At the HSE06 level, TiTe (Pnma) shows an atomic volume of 21.2 Å³/atom. Measurements on TiTe (P63/mmc) find a volume of 20.34 Å³/atom (diffraction).
According to LDA, PtRh (P4/nmm) has an atomic volume of 14.0 Å³/atom.
According to PBEsol, Zn2CaSi2 (I4/mmm) (remark: doubtful: it relaxed to a cell whose proportions differ from the given one's by over 8%) has an atomic volume of 17.5 Å³/atom.
According to r²SCAN, AgW7 (C2/m) has an atomic volume of 16.0 Å³/atom.
According to LDA, Pb2MgSnTe4 (R3m) has an atomic volume of 30.2 Å³/atom.
According to PET-OMat-S (machine-learned potential), Cd2SiS4 (I-42m) (+1% uniaxial strain parallel to [100]) has an atomic volume of 25.6 Å³/atom.
According to PET-MAD-S 1.6 (machine-learned potential), Al6PAs5 (P-4m2) has an atomic volume of 22.5 Å³/atom.
At the MACE-MPA-0 (machine-learned potential) level, NiRh2CoLa2 (C2/m) (+1.6% uniaxial strain parallel to [010]) shows an atomic volume of 18.0 Å³/atom.
At the PBEsol level, BaSrCdAs2 (Cmc21) (-3% biaxial strain in the (001) plane) shows an atomic volume of 28.6 Å³/atom.
At the HSE06 level, Cd4Se2STe (Cmmm) shows an atomic volume of 23.6 Å³/atom.
According to LDA, PbLi2GeS4 (I-42m) has an atomic volume of 19.6 Å³/atom.
According to LDA, PdNa2C2 (P-3m1) (-3.6% uniaxial strain parallel to [0001]) has an atomic volume of 16.7 Å³/atom.
At the PET-OMat-S (machine-learned potential) level, VSi2C3 (P3m1) shows an atomic volume of 10.9 Å³/atom.
According to r²SCAN, AlInZrY (P4mm) has an atomic volume of 22.8 Å³/atom.
According to rev-vdW-DF2, PtMo3Nb4 (Pmmm) has an atomic volume of 16.6 Å³/atom.
According to r²SCAN, Hg3ZnSeTe3 (R3m) has an atomic volume of 32.2 Å³/atom.
At the PBEsol level, Mo3VN4 (P-3m1) shows an atomic volume of 9.5 Å³/atom.
At the PET-OMAD-S (machine-learned potential) level, SnScMg2 (P4/mmm) shows an atomic volume of 21.1 Å³/atom.
According to PBEsol, Al5Ti4Ta (P4/mmm) has an atomic volume of 15.9 Å³/atom.
According to AM05, La2SrS2F4 (I4/mmm) (under biaxial strain of +1% in the (001) plane) has an atomic volume of 17.9 Å³/atom.
At the r2SCAN+D3(BJ)-ATM level, LuAcS3 (Cmcm) shows an atomic volume of 24.5 Å³/atom.
According to r2SCAN+D3(BJ), SnTiS3Se (Pm) has an atomic volume of 22.1 Å³/atom.
At the r2SCAN+D4+SOC level, Bi2S2BrCl (Pmm2) shows an atomic volume of 29.5 Å³/atom.
At the r²SCAN level, NaLaYAg (P4mm) shows an atomic volume of 30.1 Å³/atom.